Computed values

compound & symmetry & system & functional & remark & result & measured \\
\hline
NbZrW₂C₄ & #10 & - & DFT (PBEsol) & - & heat of formation -0.4 eV/atom & - \\
MgLa₂Co₂ & #65 & +1.2% uniaxial strain along [001] & BEEF-vdW & - & density of states within about 0.2 eV of the Fermi energy 1.075 states/eV per atom; spin polarization near the Fermi level -31.11 %; largest on-site spin moment 0.966 Bohr magnetons & - \\
Nb₄W₂Si₃Ge & #74 & - & r2SCAN meta-GGA & - & density of states within about 0.4 eV of the Fermi energy 0.551 states/eV per atom; energy relative to the Amm2 ordering 2.561 meV per atom & - \\
Sc₂AgZn & #63 & - & r2SCAN meta-GGA & - & calculated bandgap 0.0 eV & - \\
Cl₃F & #36 & - & rev-vdW-DF2 & - & heat of formation -0.4 eV/atom & - \\
Na2AlBSe4 & I-4 & - & HSE06 hybrid DFT & - & calculated minimum direct band gap 3.701 eV; harmonic mean of the directional hole effective masses 0.503 m_e & - \\
Mo₃B₂ & #127 & - & DFT (PBEsol) & - & heat of formation -0.4 eV/atom & - \\
K2NiF4-type Ca2GeO4 & I4/mmm & +1.5% biaxial strain in the (001) plane & B1WC & - & calculated minimum direct band gap 5.199 eV & - \\
CsHI₂ & #140 & - & DFT-LDA & - & calculated minimum direct band gap 3.730 eV & - \\
Ti₂Ag & #139 & - & vdW-DF3-opt1 & - & heat of formation -0.1 eV/atom & formation enthalpy = -6.901 kJ/mol (powder, direct synthesis calorimetry) \\
β-O & #166 & - & rVV10 & - & largest on-site spin moment 0.646 Bohr magnetons; ΔE relative to C2/m 8.25 meV per atom & - \\
CdScRhPt & F-43m & - & OFR2 & - & atomic volume 16 Å³ per atom & - \\
RaFe₂Bi₂ & #139 & - & MS-PBEl & doubtful: it includes the strain energy of another functional's geometry & heat of formation 0.0 eV/atom & - \\
Tl2SnF2Cl4 & C2/m & - & r2SCAN+rVV10 & - & shortest Tl–X distance (X in the first shell) 2.917 Å; maximum distance from Tl to its first-shell neighbors 2.917 Å & - \\
CO₂ & #136 & at 3 GPa & HSE06+D3 & - & unit-cell parameter a 4.028 Å; cell parameter along the c axis 4.540 Å; density 1.984 g/cm³; mean nearest-neighbour distance 1.160 Å; shortest O–X distance (X in the first shell) 1.160 Å; maximum distance from O to its first-shell neighbors 1.160 Å & CO2 (cubic, Pa-3) at ambient pressure: density = 1.56 g/cm³ (194 K) \\
PdFeCl₄ & #82 & spins up-up-down-down & DFT (PBEsol) & - & net magnetic moment μ 0.0 μ_B/atom & - \\